{"formula": "BeK₂P₂Rb₂", "sg": "R3̄m", "xc": "HSE", "calculated smallest direct gap [eV]": 1.79}
{"formula": "MoO₄Tl₂", "sg": "C2/m", "xc": "HSE", "calculated smallest direct gap [eV]": 4.20, "calculated Eg^SOC [eV]": 3.99}
{"formula": "C₄N₄NiZn", "sg": "Cmcm", "case": "spin-restricted", "xc": "r²SCAN", "calculated smallest direct gap [eV]": 2.18}
{"formula": "Ag₂Al₄Hg₅Se₁₂", "sg": "P2₁", "xc": "HSE", "calculated smallest direct gap [eV]": 1.41}
{"formula": "AgCs₃Ge₄", "sg": "Pmmn", "xc": "HSE", "calculated smallest direct gap [eV]": 1.77}
{"formula": "CrIS", "sg": "Pmmn", "xc": "HSE", "calculated smallest direct gap [eV]": 1.52}
{"formula": "BiTeCl", "sg": "Pmmn", "observed": "BiTeCl (polar hexagonal layered, P63mc): band gap 0.7 eV (optical spectroscopy)", "xc": "HSE", "calculated smallest direct gap [eV]": 1.03}
{"formula": "AuSbSi", "sg": "R3m", "xc": "HSE", "calculated smallest direct gap [eV]": 2.31}
{"formula": "HgZnPO4", "sg": "P-1", "xc": "HSE", "calculated smallest direct gap [eV]": 4.51, "calculated Eg^SOC [eV]": 4.48}
{"formula": "O₈SiZn₆", "sg": "Cm", "xc": "HSE", "calculated smallest direct gap [eV]": 2.17, "mass density [g cm⁻³]": 4.91, "E_compound − E_competing phases [meV/atom]": 150}
{"formula": "B₂S₄Sr", "sg": "R3c", "xc": "HSE", "calculated smallest direct gap [eV]": 3.26}
{"formula": "CaGa2Br5Cl", "sg": "P212121", "xc": "HSE", "calculated smallest direct gap [eV]": 4.58}